| Compound | Space group | System | Theory | Result | experiment |
|---|---|---|---|---|---|
| K3BAs2 | No. 15 | electrons in the conduction band | HSE06 + SOC | peak τ-scaled power factor σS²/τ at 900 K 49 ×10¹⁰ W/(m K² s) | - |
| Rh2IrCu | No. 123 | 193Ir Mössbauer effect | r2SCAN meta-GGA | Ir quadrupole splitting -0.88 mm/s; principal EFG component Vzz at the Ir site -5.70 ×10²¹ V/m²; EFG asymmetry (Ir) 0.00 | - |
| Zr2Cr2Si2C | No. 12 | - | r2SCAN + SOC | MAE per unit volume 0.060 MJ/m³; magnetic anisotropy energy (MAE) 0.019 meV per magnetic atom | - |
| Li8Co5Fe3O16 | No. 10 | - | r2SCAN+U | energy above hull (E_hull) 20 meV per atom | - |
| Tl2HgSnCl4 | C2/m | - | r2SCAN+rVV10 | EFG asymmetry (Tl) 0.23; principal EFG component Vzz at the Hg site -2.59 ×10²¹ V/m²; EFG asymmetry (Hg) 0.73; magnitude of the Hg quadrupole coupling constant 24.2 MHz; Hg NQR frequency ν_NQR (highest line) 13.1 MHz | - |
| CaV2O4 | No. 14 | - | r2SCAN meta-GGA | Neel temperature 94 K; mean-field ordering temperature 237 K; TCW -33 K; magnon bandwidth 89 meV; maximum magnon velocity v_max 13 km/s; slowest spin-wave velocity vsw 3.6 km/s | CaV2O4 (CaFe2O4 type, Pnma): Néel temperature = 78 K (sample dependent, probably from Ca deficiency); CaV2O4 (Pnma): Curie-Weiss temperature = -418 K (from the magnetic susceptibility, on a single crystal) |
| RuIr2Cu | P4/mmm | 193Ir Mössbauer spectrum | r2SCAN meta-GGA | Ir quadrupole splitting 1.55 mm/s; principal EFG component Vzz at the Ir site 10.1 ×10²¹ V/m²; EFG asymmetry (Ir) 0.00 | - |
| TlMnSbI6 | P312 | - | r2SCAN + SOC | orbital moment of Mn for c-axis magnetisation 0.028 Bohr magnetons; Mn orbital moment for magnetization along [1 −1 0] 0.029 Bohr magnetons | - |